Computed values

[CAM-B3LYP] SnZrI5Cl (P1): bulk modulus = 5 GPa
[PET-OMat-S (machine-learned potential)] Zr3RhGa5 (P-62m): bulk modulus = 118 GPa
[PET-OMat-S (machine-learned potential)] MgPt2Zn3 (P6/mmm): bulk modulus = 110 GPa
[r²SCAN+rVV10] NaSnGaF6 (P3): bulk modulus = 33 GPa
[SevenNet-l3i5 (machine-learned potential)] CaLiYIn (F-43m): bulk modulus = 38 GPa
[PBEsol] titanium tritelluride (P4/mmm): bulk modulus = 59 GPa
[PBEsol] La2Ta3NbRu6 (I4mm): bulk modulus = 153 GPa
[PET-OMat-S (machine-learned potential)] Na2ClI (I-42d): bulk modulus = 13 GPa
[PBEsol] Zr3Ti3Mn2CoPd3 (Cmm2) (remark: doubtful: it relaxed to a cell whose proportions differ from the given one's by over 8%): bulk modulus = 167 GPa
[PBEsol] BaCaLa2Au (P4/mmm): bulk modulus = 32 GPa
[PBEsol] Ta2Mo3W (Cmmm): bulk modulus = 265 GPa
[PBEsol] zircon-type lutetium orthovanadate (I41/amd): bulk modulus = 147 GPa [experiment: bulk modulus 147 GPa (powder, high-pressure X-ray diffraction in methanol-ethanol)]
[rVV10] Pt4Te4SSe3 (Cm): bulk modulus = 53 GPa
[PET-OMAD-S (machine-learned potential)] BePbSSe (R3m): bulk modulus = 21 GPa
[PET-MAD-S 1.6+D3(BJ) (machine-learned potential)] BiSb3P4S4 (P1): bulk modulus = 19 GPa
[PBEsol] CuTaSn (P63/mmc): bulk modulus = 162 GPa